Calculated properties

Within AM05, Sb2TaMoO8 (space group #82) (remark: doubtful: the average over energy may be far from the value at the Fermi level itself, and can even change the other way) is found to have a spin polarisation near the Fermi level of 37.84 %. MnP-type FeP (+1.5% (001) biaxial strain) was studied in GGA-PBEsol, where its distance from phosphorus to the furthest atom in its first coordination sphere equals 2.611 angstrom and its lattice strain perpendicular to the (001) planes equals -0.988 %. Within GGA-PBE, GeSc2Se2Te2 (space group Pmm2) is found to have a lattice parameter a of 5.663 angstrom, a unit-cell edge length b of 5.738 angstrom, a unit-cell parameter c of 11.53 angstrom, a calculated density of 5.104 g cm⁻³, an average nearest-neighbor distance of 2.756 angstrom and a minimum first-shell coordination distance d_min of Te of 2.816 angstrom. Within PET-MAD-S 1.6 (machine-learned potential), LuAgTa4O12 (space group #2) is found to have a compression modulus of 111 GPa. Ta2WN3 (space group #143) was studied in MS2 (remark: doubtful: it includes the strain energy of another functional's geometry), where its E_f equals -0.80 eV per atom. Mg10GaAs (space group #38) was studied in SevenNet-l3i5 (machine-learned potential) (remark: doubtful: it relaxed to a cell whose proportions differ from the given one's by over 8%; without LO-TO splitting), where its highest-frequency Γ mode without LO–TO splitting equals 236 cm⁻¹. In the lab, unstrained GeTe (rhombohedral, R3m) shows a highest zone-centre phonon of 123 cm⁻¹ (A1 mode, Raman). rhombohedral GeTe (uniaxially strained by +1% along [11-20]) was studied in GGA-PBEsol (remark: without LO-TO splitting), where its highest-frequency Γ mode without LO–TO splitting equals 117 cm⁻¹. In the lab, Co (Fm-3m) shows a C12 of 160 GPa (298 K) and a C44 of 92 GPa (298 K). In the lab, Co (cubic close-packed (fcc), nanocrystalline, Fm-3m) shows an ordered moment of 1.8 μB (film, 21.6 nm, for Co, 300 K, SQUID magnetometry). Within GGA-PBEsol, beta-Co is found to have a single-crystal elastic constant C12 of 196.2 GPa, a single-crystal elastic constant C44 of 163.2 GPa and a largest atomic spin magnetic moment of 1.630 μB. NaKTaNbO6 (space group R3) was studied in DFT-LDA (remark: without LO-TO splitting), where its highest-frequency Γ mode without LO–TO splitting equals 943 cm⁻¹. TiSSe (space group #156) was studied in r²SCAN+rVV10, where its density of states within about 0.2 eV of the Fermi energy equals 0.131 states/eV per atom. perovskite TlMnF3 was studied in TPSS, where its conduction-band effective mass equals 0.48 m_e. Within GGA-PBEsol, Ge4SiC3 (space group P3m1) is found to have a V/N of 15.1 Å³ per atom.